Computed values

We ran r²SCAN+rVV10 on CrTeSe<sub>4</sub> in P2/m (temp. 300 K) (remark: metallic, and in good metals electrons carry most of the heat; the lattice part leaves out scattering by electrons, so may be too high) and found that its lattice thermal conductivity (a) is 1.5 W/(m K), its lattice thermal conductivity (b) is 13 W/(m K) and its lattice thermal conductivity (c) is 10 W/(m K).
When AgMn2GeTe4 in I-42m (at 300 K) is calculated with r²SCAN+rVV10, the lattice thermal conductivity is 1.5 W/(m K), the isotopically pure lattice thermal conductivity is 1.5 W/(m K), the lattice thermal conductivity in 100 nm grains is 1.0 W/(m K), the lattice thermal diffusivity is 1.2 mm²/s, the isochoric heat capacity is 1.28 MJ/(m³ K) and the heat capacity weighted anharmonic linewidth percent of frequency is 2.4.
We ran r2SCAN on BaLaAlO<sub>4</sub> in P2<sub>1</sub>2<sub>1</sub>2<sub>1</sub> (temp. 600 K) and found that its lattice thermal conductivity is 1.4 W/(m K), its isotopically pure lattice thermal conductivity is 1.4 W/(m K), its lattice thermal conductivity in 100 nm grains is 1.3 W/(m K), its lattice thermal diffusivity is 0.54 mm²/s, its isochoric heat capacity is 2.59 MJ/(m³ K) and its heat capacity weighted anharmonic linewidth percent of frequency is 5.8.
We ran r²SCAN+rVV10 on CaYAsSe in R3m (temp. 600 K) and found that its lattice thermal conductivity (a) is 4.9 W/(m K), its lattice thermal conductivity (b) is 4.9 W/(m K) and its lattice thermal conductivity (c) is 3.3 W/(m K).
We ran r²SCAN+U on Na<sub>4</sub>CoTeO<sub>6</sub> in P2/c (temp. 300 K) and found that its lattice thermal conductivity (a) is 3.5 W/(m K), its lattice thermal conductivity (b) is 2.8 W/(m K) and its lattice thermal conductivity (c) is 4.2 W/(m K).
We ran r²SCAN+rVV10 on BaAsS3 in P21/c (at 600 K) and found that its lattice thermal conductivity (a) is 0.61 W/(m K), its lattice thermal conductivity (b) is 0.66 W/(m K) and its lattice thermal conductivity (c) is 0.88 W/(m K).
When CuMgP2O7 in P-1 (at 600 K) is calculated with r2SCAN, the lattice thermal conductivity (a) is 2.6 W/(m K), the lattice thermal conductivity (b) is 2.9 W/(m K) and the lattice thermal conductivity (c) is 2.1 W/(m K).
When KAlAs<sub>2</sub>O<sub>7</sub> in P-1 (temp. 300 K) is calculated with r2SCAN, the lattice thermal conductivity is 2.1 W/(m K), the isotopically pure lattice thermal conductivity is 2.1 W/(m K), the lattice thermal conductivity in 100 nm grains is 1.9 W/(m K), the lattice thermal diffusivity is 0.94 mm²/s, the isochoric heat capacity is 2.20 MJ/(m³ K) and the heat capacity weighted anharmonic linewidth percent of frequency is 2.9.
Measurements on ZnGeAs2 (I-42d) find a thermal conductivity of 11 W/(m K) (300 K) and a thermal conductivity of 0.11 W/(cm K) (300 K). We ran r2SCAN on zinc germanium arsenide in P-4m2 (temp. 300 K) and found that its lattice thermal conductivity (a) is 28 W/(m K), its lattice thermal conductivity (b) is 28 W/(m K) and its lattice thermal conductivity (c) is 22 W/(m K).
When CrTiSbO<sub>6</sub> in P4<sub>2</sub>nm (temp. 300 K) is calculated with r²SCAN+U, the lattice thermal conductivity is 22 W/(m K), the isotopically pure lattice thermal conductivity is 22 W/(m K), the lattice thermal conductivity in 100 nm grains is 11 W/(m K), the lattice thermal diffusivity is 7.9 mm²/s, the isochoric heat capacity is 2.78 MJ/(m³ K) and the heat capacity weighted anharmonic linewidth percent of frequency is 1.0.
When NdVO4 in I41/amd (at 600 K) is calculated with r2SCAN, the lattice thermal conductivity (a) is 4.1 W/(m K), the lattice thermal conductivity (b) is 4.1 W/(m K) and the lattice thermal conductivity (c) is 5.4 W/(m K).
When CuAl<sub>2</sub>AsSe<sub>2</sub> in I-4m2 (temp. 600 K) is calculated with r2SCAN, the lattice thermal conductivity is 3.6 W/(m K), the isotopically pure lattice thermal conductivity is 3.6 W/(m K), the lattice thermal conductivity in 100 nm grains is 2.3 W/(m K), the lattice thermal diffusivity is 2.0 mm²/s, the isochoric heat capacity is 1.83 MJ/(m³ K) and the heat capacity weighted anharmonic linewidth percent of frequency is 3.5.
When Hf<sub>5</sub>Si<sub>4</sub> in P4<sub>1</sub>2<sub>1</sub>2 (temp. 300 K) is calculated with r2SCAN (remark: metallic, and in good metals electrons carry most of the heat; the lattice part leaves out scattering by electrons, so may be too high), the lattice thermal conductivity (a) is 10 W/(m K), the lattice thermal conductivity (b) is 10 W/(m K) and the lattice thermal conductivity (c) is 7.6 W/(m K).
When Co<sub>2</sub>Pt<sub>2</sub>O<sub>7</sub> in Fd-3m (temp. 600 K) is calculated with r²SCAN+U (remark: metallic, and in good metals electrons carry most of the heat; the lattice part leaves out scattering by electrons, so may be too high), the lattice thermal conductivity is 3.5 W/(m K), the isotopically pure lattice thermal conductivity is 3.5 W/(m K), the lattice thermal conductivity in 100 nm grains is 2.9 W/(m K), the lattice thermal diffusivity is 0.94 mm²/s, the isochoric heat capacity is 3.66 MJ/(m³ K) and the heat capacity weighted anharmonic linewidth percent of frequency is 6.1.
We ran r²SCAN+rVV10 on BaSrMnSe<sub>3</sub> in Pnma (temp. 300 K) and found that its lattice thermal conductivity (a) is 1.0 W/(m K), its lattice thermal conductivity (b) is 2.2 W/(m K) and its lattice thermal conductivity (c) is 1.1 W/(m K).
We ran r²SCAN+rVV10 on Ba<sub>4</sub>GeP<sub>4</sub> in P-43n (temp. 600 K) and found that its lattice thermal conductivity is 1.3 W/(m K), its isotopically pure lattice thermal conductivity is 1.3 W/(m K), its lattice thermal conductivity in 100 nm grains is 0.89 W/(m K), its lattice thermal diffusivity is 0.97 mm²/s, its isochoric heat capacity is 1.31 MJ/(m³ K) and its heat capacity weighted anharmonic linewidth percent of frequency is 5.5.